Simulation summary

LiKO (Cmce) by r²SCAN+rVV10 -> theoretical Eg 3.31 eV
V2O5 (C2/m) by r²SCAN+D4 -> net magnetic moment μ 0.00 μB/atom
B2 RuSi by GGA-PBEsol -> crystallographic density Dx 8.70 g cm⁻³, energy above the lowest-energy combination of other phases -78 meV atom⁻¹, DOS at EF 0.13 per eV per atom [observed: density = 8.5 g/cm³ (β, B2)]
Mg3Se2S (P63/mmc) by r²SCAN -> enthalpy of formation -1.50 eV/atom
Al2Ni6Dy3 (Im-3m) by r²SCAN -> average volume per atom 15.7 Å^3/atom [observed: volume = 16.12 Å³/atom (diffraction)]
Ru2TaZr(101) surface (P4/mmm) by r²SCAN -> E_vac − EF 4.00 eV
In3AsSe3 (Pmm2) by r²SCAN+rVV10 -> bulk modulus K 33 GPa
Rb6Mg5Br2Cl14 (I4mm) by HSE -> theoretical direct gap Eg^dir 5.69 eV
Al8Li3FrSb4Te8(001) surface (I-4m2) by band alignment in G0W0 (on r²SCAN's bands) -> G0W0 ionization potential 2.59 eV, one-shot GW electron affinity at the most stable facet 0.18 eV
Ca3(AsO4)2 (C2/c) by r²SCAN -> enthalpy of formation -2.48 eV/atom [observed: Ca3(AsO4)2 (R3c): formation enthalpy = -3330.5 kJ/mol (298 K)]
In3Te4 (R-3m) by r²SCAN+rVV10 -> energy of exfoliation 18.3 meV/Å², exfoliation energy without dispersion correction 4 meV/Å²
ThCo2NaN2 (P-4m2) by r²SCAN -> enthalpy of formation -0.49 eV/atom
Mo4ErK5O16 (C2/c) by r²SCAN -> shear modulus 18 GPa, elastic modulus (E) 46 GPa
Ga2SeS (P6_3mc) by r²SCAN+rVV10 -> enthalpy of formation -0.71 eV/atom
CrMgO4 (P6_3mc) by r²SCAN -> bulk modulus K 88 GPa
ScClF2 (Cmmm) by HSE06+D3 -> theoretical direct gap Eg^dir 5.55 eV, crystallographic density Dx 2.46 g cm⁻³, energy above the lowest-energy combination of other phases 26 meV atom⁻¹